Simulation summary

* N3 Ti4 (I4/mmm): SevenNet-0 (machine-learned potential) polycrystalline shear modulus in the Voigt-Reuss-Hill approximation 138.0 GPa, modulus of elasticity (Hill average) 351.0 GPa, elastic tensor component C<sub>11</sub> 529.5 GPa, elastic tensor component C<sub>12</sub> 138.4 GPa, elastic tensor component C<sub>13</sub> 130.1 GPa, elastic tensor component C<sub>33</sub> 454.6 GPa
* MgTiO3 (Cmcm), on the lattice of MgSiO3: SevenNet-0 (machine-learned potential) polycrystalline shear modulus in the Voigt-Reuss-Hill approximation 84.69 GPa, modulus of elasticity (Hill average) 231.2 GPa, Hill-averaged Poisson ratio 0.365, isotropic aggregate V<sub>P</sub> 9.136 km/s, polycrystalline transverse sound velocity 4.216 km/s, Debye characteristic temperature from elastic data 696.3 K; vs measured: unstrained MgTiO3 (R-3): Debye temperature = 687 K (from elastic constants, from the density and sound velocities measured by Liebermann); unstrained MgTiO3 (ilmenite structure, R-3): longitudinal speed of sound = 8.38 km/s (polycrystal), transverse speed of sound = 4.49 km/s (polycrystal)
* Cd1 S3 Se1 Zn3 (P3m1): PET-OMAD-S (machine-learned potential) polycrystalline shear modulus in the Voigt-Reuss-Hill approximation 26.66 GPa, modulus of elasticity (Hill average) 70.56 GPa, elastic tensor component C<sub>11</sub> 101.2 GPa, elastic tensor component C<sub>12</sub> 50.03 GPa, elastic tensor component C<sub>13</sub> 41.99 GPa, elastic tensor component C<sub>33</sub> 130.9 GPa
* Al1 Mg1 Zr6 (Cmmm), atomic ordering with Cmmm symmetry: PET-OMAD-S (machine-learned potential) polycrystalline shear modulus in the Voigt-Reuss-Hill approximation 37.16 GPa, modulus of elasticity (Hill average) 97.06 GPa, frequency of the highest optical mode at Γ in the computed cell 285.8 1/cm, configurational energy (P4/mmm ordering taken as zero) -0.964 meV atom⁻¹, Hill-averaged Poisson ratio 0.306, isotropic aggregate V<sub>P</sub> 4.729 km/s
* Rh1 Ru5 (Cmmm): PET-OMat-S (machine-learned potential) polycrystalline shear modulus in the Voigt-Reuss-Hill approximation 174.5 GPa, modulus of elasticity (Hill average) 435.0 GPa, Hill-averaged Poisson ratio 0.246, isotropic aggregate V<sub>P</sub> 6.528 km/s, polycrystalline transverse sound velocity 3.788 km/s, Debye characteristic temperature from elastic data 521.2 K
* Cd3 Mg2 S3 Te2 (I-4m2): r2SCAN polycrystalline shear modulus in the Voigt-Reuss-Hill approximation 16.17 GPa, modulus of elasticity (Hill average) 43.82 GPa, elastic tensor component C<sub>11</sub> 79.99 GPa, elastic tensor component C<sub>12</sub> 30.68 GPa, elastic tensor component C<sub>13</sub> 44.06 GPa
* Ge2 Si1 Sn3 (P3m1): MACE-MPA-0 (machine-learned potential) polycrystalline shear modulus in the Voigt-Reuss-Hill approximation 16.00 GPa, modulus of elasticity (Hill average) 43.40 GPa, elastic tensor component C<sub>11</sub> 70.54 GPa, elastic tensor component C<sub>12</sub> 38.16 GPa, elastic tensor component C<sub>13</sub> 36.97 GPa, elastic tensor component C<sub>33</sub> 90.47 GPa
* Hf4 Mg1 N5 (I4/m): MACE-MPA-0 (machine-learned potential) polycrystalline shear modulus in the Voigt-Reuss-Hill approximation 135.7 GPa, modulus of elasticity (Hill average) 342.3 GPa, elastic tensor component C<sub>11</sub> 421.9 GPa, elastic tensor component C<sub>12</sub> 146.1 GPa, elastic tensor component C<sub>13</sub> 142.8 GPa, elastic tensor component C<sub>33</sub> 442.3 GPa
* Pb1 S3 Zr1 (Pm-3m): LDA polycrystalline shear modulus in the Voigt-Reuss-Hill approximation 31.69 GPa, modulus of elasticity (Hill average) 84.97 GPa, elastic tensor component C<sub>11</sub> 166.9 GPa, elastic tensor component C<sub>12</sub> 49.93 GPa, elastic tensor component C<sub>44</sub> 20.49 GPa
* S2 Se2 Sn1 Ti1 (P-3m1): rVV10 polycrystalline shear modulus in the Voigt-Reuss-Hill approximation 17.67 GPa, modulus of elasticity (Hill average) 45.60 GPa, elastic tensor component C<sub>11</sub> 106.9 GPa, elastic tensor component C<sub>12</sub> 29.23 GPa, elastic tensor component C<sub>13</sub> 15.21 GPa, elastic tensor component C<sub>33</sub> 38.41 GPa
* Cs8 S1 Se1 Te2 (P2/m): PET-OMat-S (machine-learned potential) polycrystalline shear modulus in the Voigt-Reuss-Hill approximation 3.73 GPa, modulus of elasticity (Hill average) 10.05 GPa, Hill-averaged Poisson ratio 0.345, isotropic aggregate V<sub>P</sub> 2.092 km/s, polycrystalline transverse sound velocity 1.017 km/s, Debye characteristic temperature from elastic data 89.58 K
* Co7 Mo1 (P-6m2): SevenNet-l3i5 (machine-learned potential) polycrystalline shear modulus in the Voigt-Reuss-Hill approximation 87.15 GPa, modulus of elasticity (Hill average) 227.4 GPa, elastic tensor component C<sub>11</sub> 306.7 GPa, elastic tensor component C<sub>12</sub> 142.0 GPa, elastic tensor component C<sub>13</sub> 119.0 GPa, elastic tensor component C<sub>33</sub> 378.1 GPa